Formula	Symmetry	Case	expt.	Theory	Result
Ge2SSe	-	2D slab, biaxial in-plane strain ε = +2.4%	-	DFT-LDA	computed band gap 1.2 eV
W2SSe3	P3m1	uniaxial strain ε = +0.75% along [1-100]	-	GFN1-xTB (tight binding)	energy relative to the unstrained cell 0.576 meV/atom; uniaxial stress, positive in tension 1.335 GPa
1T-niobium diselenide	P-3m1	-	a = 3.53, c = 6.29 Å (1T); NbSe2 (P63/mmc): density = 6.28 g/cm³	rVV10	density 6.129 g/cm³; mean distance to the nearest neighbour 2.641 Å; lattice constant a 3.524 Å; lattice constant c 6.318 Å; mean distance from the Nb site to its 6 nearest neighbours 2.641 Å
AlB7N8	P-6m2	-	-	GFN1-xTB (tight binding)	volume 10 Å³ per atom
RbKH2	P4/mmm	-	-	r²SCAN	formation energy -0.3 eV per atom
CrB2	P63/mmc	on the lattice of WB2	unstrained CrB2 (P6/mmm): shear modulus = 175 GPa (single crystal, 300 K, rectangular parallelepiped resonance), Young's modulus = 540 GPa	GGA-PBEsol	density of states within about 0.4 eV of the Fermi level 0.521 states/eV per atom; shear modulus (Hill average) 156.6 GPa; Young's modulus (Hill average) 340.7 GPa; elastic constant C11 392.7 GPa; elastic constant C12 44.76 GPa; elastic constant C13 9.94 GPa
TiVO3	R3c	-	-	GGA-PBE	computed band gap 0.3 eV
WSSe	-	2D slab	-	GGA-PBEsol	hole mass (harmonic mean over directions) 0.460 m_e